First-principles data

Within HSE06, tetragonal YIn4As5 (I-4m2, No. 119) is found to have an average volume per atom of 30 Å^3/atom.
tetragonal CaCu2Ag2 (I4/mmm, No. 139) was studied in r2SCAN, where its product of resistivity and electron mean free path along the c direction equals 11.85 10⁻¹⁶ Ω m².
tetragonal W3Mo5 (P4mm, No. 99) (lattice fixed to that of Ta3Mo5) was studied in r2SCAN, where its ab-plane electron-phonon resistivity at room temperature equals 7.389 micro-ohm cm, its ρph(300 K) along c equals 9.284 micro-ohm cm, its λ equals 0.374 and its electron mean free path at room temperature equals 11.89 nm.
RuRh (Pmmn) was studied in PBEsol, where its λ equals 0.522 and its electron mean free path at room temperature equals 5.807 nm.
rhombohedral Mg3Cu3Ge (R-3m, No. 166) was studied in PBEsol, where its near-Fermi-level density of states (DOS, window half-width ≈ 0.2 eV) equals 0.332 states/eV per atom.
tetragonal Cd4PbS5 (I4/mmm, No. 139) was studied in MS1, where its formation energy equals -0.5 eV per atom.
Within r2SCAN, trigonal MnFe2Hf3Sb6 (P-31m, No. 162) is found to have an average volume per atom of 21 Å^3/atom.
rhombohedral Cd2Mg3S2Te3 (R3m, No. 160) ((0001) plane strained biaxially by +2%) was studied in PET-MAD-S 1.6 (machine-learned potential) (remark: without LO-TO splitting), where its highest optical phonon frequency at Γ equals 309 cm-1.
Within PBEsol, trigonal Sn7Ge3Si2 (P3m1, No. 156) is found to have a formation energy of 0.1 eV per atom.
orthorhombic Ag2HgGeSe2Te2 (Fmm2, No. 42) (-3% [100] uniaxial strain) was studied in PBEsol (remark: without LO-TO splitting), where its highest optical phonon frequency at Γ equals 242 cm-1.
Within MACE-MPA-0 (machine-learned potential), rhombohedral La2Rh3Ni (R-3m, No. 166) is found to have a frequency of the lowest Γ-point optical mode (negative values denote imaginary frequencies) of 72.86 cm-1.
tetragonal BaLa2ZnS5 (I4/mcm, No. 140) was studied in PBEsol, where its average volume per atom equals 23 Å^3/atom. Measurements on BaLa2ZnS5 (I4/mcm) find a volume of 24.20 Å³/atom (diffraction).